Computed values

When BiSb3Se3Te3 (space group R3m) is calculated with PET-OMat-S+D3(BJ) (machine-learned potential), the volume is 29.5 Å³ per atom.
When Sc3V3Tl2C2 (space group P-4m2) is calculated with PBE, the volume is 16.2 Å³ per atom.
We ran PET-OMat-S (machine-learned potential) on orthorhombic WTa3O8 (space group Cmmm, orthorhombic) (ε_biax = +3% in the (001) plane) and found that its volume is 12.6 Å³ per atom.
We ran PBEsol on orthorhombic YGa2N3 (space group Cmcm, orthorhombic) and found that its volume is 11.5 Å³ per atom.
We ran SevenNet-l3i5 (machine-learned potential) on tetragonal HfZr3S8 (space group I-42m, tetragonal) and found that its volume is 21.2 Å³ per atom.
We ran PET-OMat-S (machine-learned potential) on cubic Au3Si (space group Fm-3m, cubic) and found that its volume is 17.5 Å³ per atom.
We ran PET-MAD-S 1.6 (machine-learned potential) on PbSi3C2Ge2 (space group Cmm2) (-2% uniaxial strain along [001]) and found that its volume is 16.9 Å³ per atom.
We ran PBE+D3(BJ) on trigonal MoSTe (space group P-3m1, trigonal) and found that its volume is 20.4 Å³ per atom.
We ran PET-OMat-S (machine-learned potential) on rhombohedral In4GaPAs4 (space group R3m, rhombohedral) ([0001] axis strained uniaxially by +2.4%) and found that its volume is 28.2 Å³ per atom.
When tetragonal Sr2ZrTiO6 (space group P4/mmm, tetragonal) is calculated with SevenNet-0 (machine-learned potential), the volume is 13.6 Å³ per atom.
When Ga3P2As (space group I-4m2) is calculated with GFN1-xTB (tight binding), the volume is 23.0 Å³ per atom.
When tetragonal Mn3Co3Pt2 (space group P4mm, tetragonal) (ε_biax = -2% in the (001) plane) is calculated with MACE-MPA-0 (machine-learned potential) (remark: not the ground state), the volume is 12.8 Å³ per atom.
When corundum V2O3 is calculated with MACE-MPA-0 (machine-learned potential) (remark: doubtful: it relaxed to a cell whose proportions differ from the given one's by over 8%), the volume is 10.7 Å³ per atom. In experiments on V2O3 (R-3c), the volume is 9.86 Å³/atom (diffraction).
We ran PBE+D3(BJ) on orthorhombic NbW2MoSe8 (space group Pmm2, orthorhombic) (ε_biax = -1.5% in the (010) plane) and found that its volume is 19.6 Å³ per atom.
We ran PBE on orthorhombic Lu5Cr2B2C5 (space group Cmmm, orthorhombic) and found that its volume is 13.6 Å³ per atom.
When Hf2NbTi5Si8 (space group Pmm2) (+1.2% biaxial strain in the (010) plane) is calculated with MACE-MPA-0 (machine-learned potential), the volume is 15.8 Å³ per atom.
We ran PBEsol on orthorhombic Hf2ZrNbN4 (space group Cmmm, orthorhombic) and found that its volume is 11.3 Å³ per atom.
We ran PET-OMAD-S (machine-learned potential) on hexagonal BaSrCd10 (space group P6/mmm, hexagonal) and found that its volume is 24.7 Å³ per atom.
When MgGeN2 (space group P3m1) (+1% biaxial strain in the (0001) plane) is calculated with PBEsol, the volume is 12.2 Å³ per atom.
We ran EAM (force field) on Co2AlPb2 (space group P-3m1) (+1% biaxial strain in the (0001) plane) and found that its volume is 21.7 Å³ per atom.
We ran PET-OMAD-S (machine-learned potential) on CuGaSe2 (space group Pmn21) and found that its volume is 21.7 Å³ per atom. As measured, CuGaSe2 (I-42d) has a volume of 21.76 Å³/atom (293 K, diffraction).
We ran r2SCAN on hexagonal SnGe3 (space group P63mc, hexagonal) ([0001] axis strained uniaxially by +3%) and found that its volume is 26.3 Å³ per atom.
We ran SevenNet-0 (machine-learned potential) on hexagonal SnO2 (space group P6222, hexagonal) and found that its volume is 23.4 Å³ per atom. Measurements on SnO2 (P42/mnm) find a volume of 11.97 Å³/atom (diffraction).
We ran PBE on tetragonal Ba2SnTaO6 (space group P4/mmm, tetragonal) and found that its volume is 15.0 Å³ per atom.